Simulation summary

Task: estimate the r2SCAN result for LiBeBN$_{2}$ [Pc].
Answer: formation energy -1.11 eV per atom

Task: estimate the r2SCAN result for MgAl2 [Immm].
Answer: mass per unit volume 2.41 g/cm3, energy above the lowest-energy combination of other phases 54 meV atom⁻¹, cohesive energy per atom 2.92 eV per atom and density of states at the Fermi level 0.39 per eV per atom

Q: What does r²SCAN+rVV10 give for ordered BCl$_{1.5}$I$_{1.5}$ [P-6]?
A: The V/N is 34.2 A^3/atom.

Q: What does PBEsol give for NaIn2 [Cmcm]?
A: The formation energy is -0.11 eV per atom.

Q: What does HSE06 give for LiCdSb [F-43m]?
A: The calculated E$_{gap}$ is 0.61 eV.

When ZrC (Fm-3m) is measured, the resistivity is 70 μΩ cm (298 K).
Q: What does PBEsol give for cubic ZrC?
A: The bulk resistivity at room temperature is 16.1 micro-ohm cm.

Q: What does r2SCAN give for La5As2O10(N3) [C2/m]?
A: The electronic contribution to the dielectric constant is 4.09.

Task: estimate the r2SCAN result for MgPt$_{7}$ [Fm-3m].
Answer: bulk resistivity at room temperature 11.4 micro-ohm cm

Q: What does r²SCAN+rVV10, for the best-conducting or the mean polarisation give for La$_{3}$ZrBi$_{2}$Sb$_{3}$ [P6$_{3}$/mcm] (wavelength: 633, thickness: 10) (remark: above a zero of ε1 at 1.39 eV that is too damped to count)?
A: The ħω_p of the lowest plasmon (most conductive polarisation or polarisation average) is 14.71 eV.

Q: What does r²SCAN+U give for Li$_{2}$CoO$_{3}$ [Cmc2$_{1}$]?
A: The mass per unit volume is 3.14 g/cm3 and the energy above the lowest-energy combination of other phases is 131 meV atom⁻¹.

Q: What does r2SCAN give for Th$_{2}$Sn [I4/mcm]?
A: The total magnetic moment per atom is 0.00 μB per atom.

Q: What does r2SCAN give for In$_{2}$SnP$_{2}$ [R3m]?
A: The mass per unit volume is 4.93 g/cm3, the cohesive energy per atom is 3.20 eV per atom and the density of states at the Fermi level is 0.037 per eV per atom.

Task: estimate the HSE06 result for Rb$_{2}$HgO$_{2}$ [I4/mmm].
Answer: calculated E$_{gap}$ 3.58 eV

Task: estimate the r2SCAN result for Pb3LaO4Cl [I4mm].
Answer: r2SCAN electronic dielectric constant 5.24

Task: estimate the r²SCAN+rVV10 result for KTlTe$_{2}$ [P6$_{3}$/mmc].
Answer: V/N 38.9 A^3/atom

Q: What does rev-vdW-DF2 give for KSr3F6 [R-3m]?
A: The mass per unit volume is 3.42 g/cm3, the energy above the lowest-energy combination of other phases is 66 meV atom⁻¹ and the density of states at the Fermi level is 0.07 per eV per atom.

Task: estimate the r2SCAN result for CaCl$_{2}$ [Pa-3].
Answer: total magnetic moment per atom 0.00 μB per atom

Task: estimate the r2SCAN result for Na$_{5}$Li$_{2}$Hg [P4/nmm].
Answer: solar-weighted absorptance of a planar surface 9 %, localised surface plasmon Q factor (−ε$_{1}$/ε$_{2}$) for 555 nm light 5.25, reflectance at 555 nm 89 %, visible light transmittance of a film 10 nm thick 68 %, absolute reflectance anisotropy between polarizations at 555 nm 6 points and ω$_{p}$,mid/ω$_{p}$,max (principal values) 1

Q: What does Boltzmann equation in PET-MAD, on a structure that the potential relaxed and DFT didn't give for ullmannite-type IrSbSe [P213] (temperature: 300)?
A: The direction-averaged lattice thermal conductivity at room temperature from the phonon BTE with a machine-learning interatomic potential is 17.52 W m-1 K-1, the κ$_{L}$ along the highest-κ$_{L}$ direction (BTE, MLIP, 300 K) is 17.52 W m-1 K-1, the lowest directional lattice thermal conductivity at room temperature from the Boltzmann transport equation with a machine-learning interatomic potential is 17.52 W m-1 K-1, the ratio of largest to smallest principal lattice thermal conductivity at room temperature from the phonon Boltzmann equation with a machine-learnt potential is 1.00, the mean phonon thermal conductivity κ$_{ph}$ at room temperature for isotopically pure material (Boltzmann transport, machine-learned force field) is 17.82 W m-1 K-1 and the average phonon linewidth-to-frequency ratio at room temperature from the Boltzmann transport equation with a machine-learned interatomic potential is 0.3 %.

In experiments on KLaO2 (R-3m), the volume is 18.49 Å³/atom (diffraction).
Q: What does r²SCAN, at 300 K with vibrations give for KLaO$_{2}$ [R-3m]?
A: The vibrationally corrected r²SCAN volume at room temperature is 18.89 A^3/atom.

Q: What does HSE06 give for β-HgCrO$_{4}$?
A: The calculated E$_{gap}$ is 2.73 eV.

Task: estimate the r2SCAN result for CsTa(PO₄)₂ [C2/m, no. 12] (remark: without LO-TO splitting).
Answer: ω$_{max}$(Γ) 1291 cm⁻¹

Task: estimate the r2SCAN result for ScTaO$_{4}$ [I4$_{1}$md].
Answer: electronic contribution to the dielectric constant 4.78, wavenumber of the lowest optical phonon at the Γ point 99 cm⁻¹, maximum zone-center phonon frequency with LO-TO splitting 846 cm⁻¹ and average frequency of the IR-active modes 195 cm⁻¹

Task: estimate the r²SCAN+rVV10 result for K$_{3}$Pd$_{2}$AuH$_{7}$ [P4/mmm].
Answer: V/N 12.6 A^3/atom